When Sn₄RbP₃O₁₂ (F4̄3c) is calculated with r²SCAN, the calculated band gap is 4.19 eV.

We ran r²SCAN on PtMn₃(0001) (P6₃/mmc) (5.9-Å-thick slab) (remark: doubtful) and found that its calculated band gap is 0.00 eV. Measurements on bulk PtMn3 (cubic L1_2, Pm-3m) find a band gap of 0 eV (metallic, no gap).

When VLaLiO₄(100) (P4/nmm) (7.6-Å-thick slab) is calculated with GGA-PBE, the calculated band gap is 0.00 eV.

When a 2D sheet of TiSSe (P3m1) (1-layer-thick film) is calculated with revPBE, the calculated band gap is 0.00 eV.